[optB88-vdW] TaSe5 in Cmcm, #63: calculated band gap = 0.00 eV
[HSE] YTaGe in P4/nmm, #129: bulk modulus = 114 GPa
[PBEsol+SOC] CuMn2Se4 in C2/m, #12 (remark: doubtful: the result may owe much to the strain of another method's geometry): density of states within about 0.2 eV of the Fermi level = 0.455 states/eV per atom, largest spin moment on one atom = 3.519 μB
[r²SCAN] Pt3Cu4 in R3m, #160: density of states within about 0.2 eV of the Fermi level = 0.450 states/eV per atom
[PET-OMAD-S (machine-learned potential)] Zr3Pd5 in P4/mmm, #123 (remark: without LO-TO splitting): top optical phonon = 202 cm-1
[HSE] RbFeO6I in P312, at 10 GPa (remark: doubtful: two programs disagree under PBEsol): lattice constant a = 4.914 Å, lattice constant c = 5.788 Å
[SCAN] CoTa in Pm-3m, #221 (remark: not the ground state): density of states within about 0.2 eV of the Fermi level = 0.319 states/eV per atom, mean Fermi velocity = 4.725 10⁵ m/s, spin polarisation near the Fermi level = 26.35 %, largest spin moment on one atom = 1.646 μB
[LDA] CsPbI3 in Cmcm, #63, +0.8% biaxial strain in the (001) plane: calculated smallest direct gap = 2.267 eV
[rVV10+SOC] alpha-O in C2/m, #12, started as C2/m: largest spin moment on one atom = 0.808 μB, largest orbital moment on one atom, in size = 0.000 μB
[LDA] PbGe3Se6 in Pm, #6: density of states within about 0.2 eV of the Fermi level = 0.354 states/eV per atom
[HSE] LiNbCoAl in F-43m, #216: calculated smallest direct gap = 1.587 eV, median energy of the optical transitions = 2.857 eV
[GGA-PBEsol] VWZr2C4 in R-3m, #166: energy of formation = -0.56 eV/atom
[r²SCAN] Bi2Se3 in P-3m1 (remark: doubtful: it includes the strain energy of another functional's geometry): energy of formation = -0.42 eV/atom; vs experiment: Bi2Se3 (R-3m): formation enthalpy -33.5 kcal/mol (298 K, high-temperature calorimetry)
[MACE-MPA-0 (machine-learned potential)] Co2Cu3Au3 in P2/m, #10: bulk modulus = 141 GPa
[LMBJ] CuAs2O6 in P-1, -2.4% uniaxial strain along [010]: largest spin moment on one atom = 0.812 μB
[LDA] cubic ZnTe: volume = 27.1 Å³/atom; vs experiment: volume 28.22 Å³/atom (diffraction)
[PBEsol+SOC] GaAlSTeSe in P1, #1, -1.5% biaxial strain in the (100) plane: mean electron mass = 0.26 m_e
[GGA-PBEsol] Gadox (Gd2O2S), +0.75% biaxial strain in the (11-20) plane: largest spin moment on one atom = 6.778 μB, energy relative to the unstrained cell = 1.065 meV/atom, mean in-plane stress, positive in tension = 1.532 GPa; vs experiment: unstrained Gd2O2S (P-3m1): ordered moment 6.78 μB (powder, for Gd, 1.8 K, magnetisation plateau above 12 T)
[LDA (VWN)] Cd3Se2Te in P-3m1, #164: calculated band gap = 0.00 eV
[rev-vdW-DF2] V2MoSe6 in P-6m2, +1% uniaxial strain along [11-20]: volume = 20.9 Å³/atom
[HSE] Nb2WSi3C6 in P3m1, #156, -1% uniaxial strain along [1-100]: calculated band gap = 0.00 eV
[GGA-PBEsol] Sc2Ni3 in Cmce, #64: bulk modulus = 132 GPa
[MS-B86bl] Cs4Mg2Cd2Sb3As in Fmm2, #42, at 1.5 GPa: mean electron mass = 0.20 m_e
[optB88-vdW] MnSn2 in I4/mcm, -1.2% biaxial strain in the (110) plane: net moment = 0.81 μB/atom
[SOGGA] Hf2TiVO8 in Pmmm, #47 (remark: doubtful): density of states within about 0.4 eV of the Fermi level = 0.293 states/eV per atom
[MN12-SX] RbAlP in C2/m, #12, on the lattice of RbInP: calculated smallest direct gap = 1.739 eV
[SCAN+rVV10] ZrMo2O8 in P-3m1, #164, at 6 GPa (remark: doubtful): hole mass (harmonic mean over directions) = 4.173 m_e
[SevenNet-l3i5 (machine-learned potential)] CrAl12 in Im-3, #204 (remark: without LO-TO splitting): top optical phonon = 315 cm-1
[r²SCAN+rVV10] Ta2MoAl7Co in Cm, #8: density of states within about 0.4 eV of the Fermi level = 0.382 states/eV per atom
[r²SCAN+SOC] PtCu3 in Pm-3m, #221, +1.5% uniaxial strain along [110]: density of states within about 0.2 eV of the Fermi level = 0.457 states/eV per atom
[PBEsol+D3] KTlCdSnSe4 in I222, #23: energy of formation = -0.72 eV/atom
[r²SCAN+SOC] YGe2 in I41/amd, #141: density of states within about 0.2 eV of the Fermi level = 0.324 states/eV per atom